First-principles data

ordered Na0.5Li0.5Ta0.5Nb0.5O3 in R3, +3.6% uniaxial strain along [0001] by MACE-MPA-0+D3(BJ) (machine-learned potential) → atomic volume 12.5 A^3/atom
ordered W0.25Mo0.75O3 in Pm, +3% biaxial strain in the (001) plane by rev-vdW-DF2 → longest center-to-vertex distance in the Mo coordination polyhedron 2.252 Å, strain perpendicular to the (001) plane -4.175 %
ordered ZnSn0.5Ge0.5O3 in C2/m, +2% uniaxial strain along [001] by DFT-PBEsol → atomic volume 11.6 A^3/atom
Ag2GeNiO4 in Pmm2, -2% biaxial strain in the (001) plane by vdW-DF2 → DOS within ~0.2 eV of EF 0.246 states/eV per atom, spin polarisation of the electronic states near the Fermi level 55.08 %, largest atomic spin magnetic moment 0.763 μB
magnesium silver chloride (MgAg6Cl8) in Fm-3m, +1.6% biaxial strain in the (110) plane by PBE0@PBE → calculated band gap Eg 3.31 eV
lithium strontium niobium oxide (Li2SrNb2O7) in I4/mmm, +3% biaxial strain in the (001) plane by vdW-DF-C09 → effective mass of electrons 0.42 mₑ
H8InLi3N4 in I-4 by vdW-DF-C09 → reciprocal of the direction-averaged inverse hole effective mass 2.388 mₑ
Mg2O6SiZr in R3 by rigid-ion Morse (force field) → Hill shear modulus 74.04 GPa, Young's modulus E in the Hill approximation 192.2 GPa, stiffness matrix element C11 331.8 GPa, stiffness matrix element C12 143.6 GPa, stiffness matrix element C13 74.25 GPa, stiffness matrix element C33 226.0 GPa
silver mercury iodide (AgHgI2) in P3m1 by DFT-r2SCAN → ΔEf -0.20 eV/atom
copper aluminum molybdenum sulfide (CuAlMo2S8) in P2 by PET-MAD-S 1.6 (machine-learned potential) (remark: without LO-TO splitting) → highest phonon wavenumber at q = 0 (without LO–TO splitting) 440 cm⁻¹
CdMnO2 in R-3m, +2.4% biaxial strain in the (0001) plane by DFT-PBE → lattice parameter a 3.342 Å, lattice constant c 15.67 Å, calculated density 6.551 g/cm3, nearest-neighbor distance averaged over all atoms 2.296 Å, shortest center-to-vertex distance in the Mn coordination polyhedron 2.260 Å, longest center-to-vertex distance in the Mn coordination polyhedron 2.260 Å
Sr in Fm-3m by DFT-r2SCAN → Poisson's ratio (Hill) 0.299 [experiment: Poisson's ratio = 0.284]
ordered In0.75Ga0.25Se0.75S0.25 in P3m1, +1% biaxial strain in the (0001) plane by PBE+D3(BJ) (remark: doubtful: the gap is so narrow that the bands may be inverted) → effective mass of electrons 0.06 mₑ
ZnSO4 in F-43m, at 4.5 GPa by HSE06@PBE → calculated band gap Eg 6.70 eV
Ni in Fm-3m by MEAM (force field) → atomic volume 10.9 A^3/atom [experiment: volume = 10.94 Å³/atom (293 K, diffraction)]
BInP2 in R3m by DFT-PBE → lattice parameter a 3.683 Å, lattice constant c 18.93 Å, calculated density 4.204 g/cm3, nearest-neighbor distance averaged over all atoms 2.136 Å
FeTe in F-43m by DFT-PBEsol (remark: not the ground state) → DOS within ~0.4 eV of EF 1.924 states/eV per atom, spin polarisation of the electronic states near the Fermi level -57.72 %, largest atomic spin magnetic moment 2.268 μB, energy relative to the P63/mmc phase 448.9 meV atom⁻¹ [experiment: FeTe (P4/nmm): ordered moment = 2.3 μB (for Fe, approximate)]
Al2NP in P3m1 by SevenNet-0 (machine-learned potential) (remark: without LO-TO splitting) → highest phonon wavenumber at q = 0 (without LO–TO splitting) 601 cm⁻¹
Bi-II by revPBE+D3(BJ) → DOS within ~0.4 eV of EF 0.543 states/eV per atom
ordered Zr0.25Ti0.75O2 in C222 by DFT-PBEsol → ΔEf -3.23 eV/atom
O6Si2Ti in C2 by rigid-ion Morse (force field) → atomic volume 14.4 A^3/atom
In2GeGa2Te5 in R3m, -0.5% biaxial strain in the (0001) plane by DFT-PBEsol → DOS within ~0.2 eV of EF 0.405 states/eV per atom, average in-plane stress (tensile positive) -0.335 GPa
ordered Cd0.5Zn0.5SnO2 in Pmm2 by PBE+D3(BJ) → atomic volume 17.0 A^3/atom
SSc2SeTe, nanosheet by LAK (remark: doubtful) → ionization potential (IP) 5.93 eV
tin nitride (Sn3N4) in P31c by PBE+D3 → effective mass of electrons 0.10 mₑ
tungsten molybdenum nitride (W2MoN3) in P3m1, -2% biaxial strain in the (0001) plane by AM05 → DOS within ~0.4 eV of EF 0.632 states/eV per atom, average in-plane stress (tensile positive) -9.811 GPa
CaScBiTe2Se2 in P2/m by DFT-PBEsol (remark: without LO-TO splitting) → highest phonon wavenumber at q = 0 (without LO–TO splitting) 226 cm⁻¹
Ag-In-Sn compound Ag2InSn in P4/mmm by DFT-PBEsol → DOS within ~0.2 eV of EF 0.327 states/eV per atom, Fermi velocity averaged over the Fermi surface 11.57 10⁵ m/s
scandium silver chloride (ScAgCl4) in P2/m by PBE+D3(BJ) → calculated density 3.306 g/cm3, nearest-neighbor distance averaged over all atoms 2.524 Å, lattice parameter a 5.793 Å, b 3.729 Å, lattice constant c 6.855 Å, cell angle beta (conventional cell) 92.27 deg
ordered Hf0.5Ti0.5SeTe, nanosheet, +1% biaxial strain in its plane by DFT-PBE → nearest-neighbor distance averaged over all atoms 2.677 Å, vertical height h between the lowest and highest atoms 3.318 Å, shortest center-to-vertex distance in the Se coordination polyhedron 2.583 Å, longest center-to-vertex distance in the Se coordination polyhedron 2.653 Å
Al3B3N4As2 in P3m1 by PET-OMat-S (machine-learned potential) (remark: doubtful: it includes the strain energy of another functional's geometry) → ΔEf -0.10 eV/atom
Ge2O6ScTa in Fm-3m, at 4 GPa by DFT-PBE → lattice parameter a 7.983 Å, calculated density 6.100 g/cm3, nearest-neighbor distance averaged over all atoms 2.139 Å, shortest center-to-vertex distance in the Ta coordination polyhedron 1.960 Å, longest center-to-vertex distance in the Ta coordination polyhedron 1.960 Å, (V − V0)/V0 -2.334 %